Simulation summary

PET-OMAD-S (machine-learned potential) gives CdZnO2 (space group P3m1) (-0.75% biaxial strain in the (0001) plane) (remark: without LO-TO splitting) an ω$_{max}$(Γ) of 538 1/cm.
PBE predicts that WPtSi (space group Pnma) has an enthalpy of formation of -0.28 eV/atom.
PBEsol gives GeHfO$_2$S (space group P4/mmm) an enthalpy of formation of -1.71 eV/atom.
PBE+D3(BJ) predicts that ordered HfSe$_{0.5}$Te$_{1.5}$ (space group P3m1) has an enthalpy of formation of -0.79 eV/atom.
SevenNet-0 (machine-learned potential) gives Y4HfZrO10 (space group Amm2) (+1.5% biaxial strain in the (100) plane) a volume per atom of 16.3 Å^3/atom.
PBE predicts that AlBP$_2$ (space group R3m) has a volume per atom of 16.2 Å^3/atom.
PET-OMat-S (machine-learned potential) gives Mo$_3$W$_2$Ta$_2$ (space group C2/m) a frequency of the lowest Γ-point optical mode (negative values denote imaginary frequencies) of 86.98 1/cm.
PBE+D3(BJ) predicts that beta-tridymite SiO$_2$ (space group P6$_3$/mmc) (-1% biaxial strain in the (11-20) plane) has a conduction-band effective mass of 1.06 mₑ. Experimentally, SiO2 (amorphous) has an electron mass of 0.5 m_e (film, tunnelling effective mass, thermally grown thin oxide, Fowler-Nordheim tunnelling).
GFN1-xTB (tight binding) predicts that WZrS$_4$ (space group P-6m2) (remark: doubtful: it relaxed to a cell whose proportions differ from the given one's by over 8%) has a volume per atom of 19.0 Å^3/atom.
PBE+D3(BJ) gives MoWNb$_2$S$_8$ (space group Cm) (-4.5% uniaxial strain along [001]) a lattice constant a of 24.47 Å, a b of 3.272 Å, a lattice constant c of 5.350 Å, a calculated density of 5.733 g/cm3, a mean nearest-neighbour distance of 2.401 Å and a minimum first-shell distance around S of 2.380 Å.
PBEsol predicts that YKCs$_2$Cl$_6$ (space group Fm-3m) (remark: without LO-TO splitting) has an ω$_{max}$(Γ) of 286 1/cm.
GW (G0W0 from PBE) predicts that ZrHfBa$_2$O$_6$ (space group Fm-3m) has a calculated direct gap E$_g$,dir of 4.800 eV.
rev-vdW-DF2 predicts that AlB$_3$N$_3$P (space group Imm2) (at 4.5 GPa) has a lattice constant a of 5.690 Å, a b of 5.967 Å, a lattice constant c of 4.934 Å, a calculated density of 2.625 g/cm3, a mean nearest-neighbour distance of 1.543 Å and a minimum first-shell distance around N of 1.440 Å.
PBEsol predicts that IrGa$_2$ (space group P4/mmm) (on the lattice of Ga2Cu) has a D(E) averaged from about 0.2 eV below to about 0.2 eV above E$_F$ of 0.430 states/eV per atom and a mean Fermi velocity ⟨v$_F$⟩ of 7.198 10⁵ m/s.
HSE06 predicts that MoNbS$_2$Se$_2$ (space group P3m1) has a calculated bandgap energy of 0.00 eV.
SevenNet-l3i5+D3(BJ) (machine-learned potential) gives In6WO12 (space group R-3) (-1% uniaxial strain along [1-100]) a volume per atom of 12.6 Å^3/atom. In the lab, unstrained In6WO12 (R-3) shows a volume of 12.19 Å³/atom (diffraction).